First-principles data

formula & symmetry & system & observed & theory & remark & result \\
\hline
ZrVC & R3m & - & - & PBEsol & - & E_f -0.48 eV per atom \\
kotulskite (PdTe) & P63/mmc & +0.75% biaxial strain in the (0001) plane & - & PBEsol & - & near-Fermi-level density of states (DOS, window half-width ≈ 0.2 eV) 0.496 states/eV per atom; average vF 6.035 10⁵ m/s; ħω_p (directional average) 6.047 eV; basal-plane Drude plasma energy ħω_p 5.539 eV; c-axis Drude plasma frequency 6.953 eV; direction-averaged ρλ 9.324 10⁻¹⁶ Ω m² \\
TiMo & Pm-3m & - & - & PET-OMat-S (machine-learned potential) & - & volume 15.8 Å3/atom \\
bcc Ta & - & at 4 GPa & Ta (Im-3m) at ambient pressure: density 16.4 g/cm³ (near STP); Ta (body-centered cubic, Im-3m) at ambient pressure: a = 3.303 Å (293 K) & PBEsol & - & unit cell dimension a 3.262 Å; density ρ 17.31 g/cm³; mean nearest-neighbour distance 2.825 Å; shortest center-to-vertex distance in the Ta coordination polyhedron 2.825 Å; maximum distance from Ta to its first-shell neighbors 2.825 Å; change in cell volume -1.867 % \\
hcp Cd & - & +0.75% biaxial strain in the (10-10) plane & - & PBE & - & average vF 12.18 10⁵ m/s; ħω_p (directional average) 8.102 eV; direction-averaged ρλ 10.91 10⁻¹⁶ Ω m²; mean in-plane stress (negative in compression) 0.796 GPa \\
rock-salt SrTe & Fm-3m & - & - & rev-vdW-DF2 & - & VRH Poisson's ratio 0.238; polycrystalline longitudinal sound velocity 3.645 km s⁻¹; transverse wave speed cT in a polycrystalline solid 2.138 km s⁻¹; Debye characteristic temperature from elastic data 211.0 K \\
GaB2N2P & I-4m2 & - & - & PBEsol & without LO-TO splitting & maximum zone-center phonon frequency (no LO-TO splitting) 927 cm⁻¹ \\
cubic K2SiF6 & Fm-3m & at 12 GPa & K2SiF6 (Fm-3m) at ambient pressure: optical gap 9.6 eV (powder, 7.3 K, exciton peak in synchrotron VUV luminescence excitation spectrum) & HSE06@PBE & - & computed Eg 11.35 eV \\
InAlNSb & R3m & - & - & SevenNet-l3i5 (machine-learned potential) & - & E_f 0.01 eV per atom \\
CsCl-type LuHg & - & - & volume 23.46 Å³/atom (diffraction) & PET-OMAD-S (machine-learned potential) & - & volume 23.1 Å3/atom \\
Ni2RuGa3 & P-3m1 & - & - & PET-OMAD-S (machine-learned potential) & - & highest phonon frequency at q = 0 for the cell used in the calculation 243.0 cm⁻¹ \\
CsCl-type RuHf & - & - & - & PBEsol & - & elastic stiffness c44 85.21 GPa; VRH Poisson's ratio 0.291; polycrystalline longitudinal sound velocity 5.016 km s⁻¹; transverse wave speed cT in a polycrystalline solid 2.723 km s⁻¹; Debye characteristic temperature from elastic data 355.9 K \\
ordered Ta0.75Nb0.25RuSb & P-43m & - & - & PBEsol & - & polycrystalline longitudinal sound velocity 5.144 km s⁻¹; transverse wave speed cT in a polycrystalline solid 2.602 km s⁻¹; Debye characteristic temperature from elastic data 324.6 K \\
wurtzite ZnS & P63mc & +1% biaxial strain in the (0001) plane & unstrained ZnS (P63mc): volume 19.81 Å³/atom (diffraction) & PET-OMat-S+D3(BJ) (machine-learned potential) & - & volume 19.8 Å3/atom \\
TiSb2 & I4/mcm & +1.5% biaxial strain in the (001) plane & unstrained TiSb2 (I4/mcm): volume 21.42 Å³/atom (293 K, diffraction) & vdW-DF2 & - & volume 25.4 Å3/atom \\
w-BN & P63mc & - & BN (hexagonal (layered), P63/mmc): smallest direct gap 6.42 eV (film, 300 K, photocurrent excitation spectroscopy) & GW (G0W0@PBE) & - & computed minimum direct energy gap 10.17 eV \\
antifluorite K2Se & Fm-3m & on the lattice of K2S & - & GW (G0W0@PBE) & - & computed minimum direct energy gap 4.203 eV \\
half-Heusler LiZnAs & F-43m & at 8 GPa & - & PBEsol+D3 & - & volume 15.0 Å3/atom \\
ordered ZnS0.5Se0.5 & P-4m2 & -2% biaxial strain in the (001) plane & - & PBE & - & elastic strain energy 4.959 meV atom⁻¹; mean in-plane stress (negative in compression) -1.753 GPa \\
TaW3 & Pm-3m & on the lattice of TaCo3 & - & PBEsol & - & frequency of the lowest Γ-point optical mode (negative values denote imaginary frequencies) 201.4 cm⁻¹ \\
rhombohedral GeTe & - & -2% biaxial strain in the (0001) plane & GeTe (R3m): hole mass 0.3 m_e (2e+20 carriers per cm³, density-of-states) & GLLB-SC & - & hole effective mass mh* harmonically averaged over directions 0.205 m₀ \\
delafossite AgInO2 & - & +3.6% biaxial strain in the (0001) plane & - & PBE+D3 & doubtful: the gap is so narrow that the bands may be inverted & hole effective mass mh* harmonically averaged over directions 1.819 m₀ \\
TiMo2Al & P4/mmm & - & - & r²SCAN & - & volume 15.7 Å3/atom \\
rock-salt ZrN & Fm-3m & +0.5% uniaxial strain along [110] & unstrained ZrN (fcc, Fm-3m): resistivity 21 μΩ cm & PBEsol & - & intrinsic resistivity at 300 K 11.4 micro-ohm cm \\